| formula | symmetry | system | functional | result | observed |
|---|---|---|---|---|---|
| tetragonal Ni4CoO5 | I4/m | - | r2SCAN+U | volume 9.2 Å^3/atom | - |
| tetragonal TaRu | - | - | DFT (r2SCAN) | ρ_calc 14.89 g/cm^3; atomization energy per atom 7.48 eV atom⁻¹; density of states at the Fermi energy 0.92 per eV per atom | density 14.83 g/cm³ (L1_0) |
| Mn2Ni3Pt3 | R-3m | - | DFT-PBE | ρ_calc 13.42 g/cm^3; energy above the lowest-energy combination of other phases 38 meV atom⁻¹; atomization energy per atom 5.07 eV atom⁻¹; density of states at the Fermi energy 0.66 per eV per atom | - |
| hexagonal AlBS3 | P61 | - | HSEsol | volume 16.9 Å^3/atom | - |
| orthorhombic VPt2 | Cmcm | - | DFT-PBEsol | volume 14.2 Å^3/atom | VPt2 (Immm): volume 14.39 Å³/atom (diffraction) |
| monoclinic GaTeI7 | Cm | - | hybrid DFT (HSE06) | calculated direct band gap 1.71 eV | - |
| tetragonal CdAl2GeAs4 | I-42m | - | r2SCAN+rVV10 | magnetic moment 0.00 μB/atom | - |
| rhombohedral lutetium sulfide (Lu2S3) | R-3c | - | hybrid DFT (HSE06) | calculated energy band gap 3.53 eV | band gap 3.2 eV |
| orthorhombic Li4Fe2Zr2O9 | Cmmm | - | r2SCAN+U | volume 11.0 Å^3/atom | - |
| monoclinic ordered Na0.8Li2.2NbO4 | P2/c | - | hybrid DFT (HSE06) | calculated energy band gap 5.60 eV | - |
| LiScTiO4 | C2 | - | DFT (r2SCAN) | ΔH_f -3.26 eV atom⁻¹ | - |
| K2Sr2W3O12 | C2 | - | DFT (r2SCAN) | ρ_calc 4.85 g/cm^3; energy above the lowest-energy combination of other phases 96 meV atom⁻¹; atomization energy per atom 5.93 eV atom⁻¹ | - |
| Lu2Ru3B10 | P2/m | - | DFT-PBE | ΔH_f -0.42 eV atom⁻¹ | - |
| RbFeI4 | P-1 | - | r2SCAN+U+rVV10 | ρ_calc 4.24 g/cm^3 | - |
| monoclinic CaLuCrO4 | Pc | - | r2SCAN+U | ΔH_f -3.19 eV atom⁻¹ | - |
| cubic lithium borocarbide (LiBC) | F-43m | - | DFT (r2SCAN) | volume 6.3 Å^3/atom | - |
| tetragonal ordered FeGa0.5Al0.5 | I4/mmm | - | DFT (r2SCAN) | volume 12.9 Å^3/atom | - |
| tetragonal HfTiMo | P4122 | - | DFT-PBE | bulk modulus B_0 140 GPa | - |
| Li7Ca2CuN4 | Imm2 | - | DFT (r2SCAN) | magnetic moment 0.00 μB/atom | - |
| LiCa4SnGe2 | I4/mcm | - | DFT (r2SCAN) | ρ_calc 3.23 g/cm^3; atomization energy per atom 3.30 eV atom⁻¹; density of states at the Fermi energy 0.59 per eV per atom | - |
| CsBaPaZrO6 | F-43m | - | hybrid DFT (HSE06) | calculated energy band gap 5.10 eV | - |
| trigonal KCo3O6 | P-31m | - | DFT (r2SCAN) | ΔH_f -1.38 eV atom⁻¹ | - |
| orthorhombic ordered K0.5Li0.5LaO2 | Pmc21 | - | r2SCAN+rVV10 | magnetic moment 0.00 μB/atom | - |
| hexagonal Y3Ni2RhGa3 | P-62m | spin polarization neglected | DFT (r2SCAN) | shear elastic modulus 31 GPa; elastic modulus (E) 84 GPa | - |
| orthorhombic WRe3Co2B3 | Amm2 | - | DFT (r2SCAN) | ρ_calc 15.52 g/cm^3; energy above the lowest-energy combination of other phases 191 meV atom⁻¹; atomization energy per atom 6.62 eV atom⁻¹; density of states at the Fermi energy 0.69 per eV per atom | - |
| rhombohedral Be2ScF7 | R-3 | - | DFT (r2SCAN) | volume 15.4 Å^3/atom | - |
| ThPt5Si | R-3m | - | DFT (r2SCAN) | calculated energy band gap 0.00 eV | - |
| monoclinic FeMoO(PO4) | C2/c | - | r2SCAN+U | highest magnetic moment on any atom 3.47 Bohr magnetons; magnetic polarization J 0.00 T; energy by which FM order is favored over the best competing order -29 meV per magnetic atom | - |
| orthorhombic thallium(III) oxide (Tl2O3) | Fddd | - | DFT (r2SCAN) | ρ_calc 9.53 g/cm^3; energy above the lowest-energy combination of other phases 148 meV atom⁻¹; atomization energy per atom 3.17 eV atom⁻¹ | Tl2O3 (Ia-3): cohesive energy 3.12 eV per atom (heats of formation); Tl2O3 (cubic, Ia-3): density 10 g/cm³ (293 K) |
| tetragonal KCrSCl2 | P4/mmm | - | r2SCAN+rVV10 | volume 22.4 Å^3/atom | - |
| orthorhombic LuIr2B2 | Fddd | - | PBEsol, quasi-harmonic to first order | average linear thermal expansion coefficient at 300 K (PBEsol) 6.3 ppm/°C; mode-averaged Grüneisen parameter at 300 K calculated with the PBEsol functional 1.59; PBEsol thermal pressure coefficient at 300 K 3.90 MPa/K; (1/a)(da/dT) at 300 K from PBEsol 38.5 ppm/°C; axial thermal expansivity in the b direction at 300 K from DFT-PBEsol 1.7 ppm/°C; PBEsol linear thermal expansion coefficient along the c axis at 300 K -21.4 ppm/°C | - |
| monoclinic RbMoRe2As3 | Pm | - | r2SCAN+rVV10 | volume 23.9 Å^3/atom | - |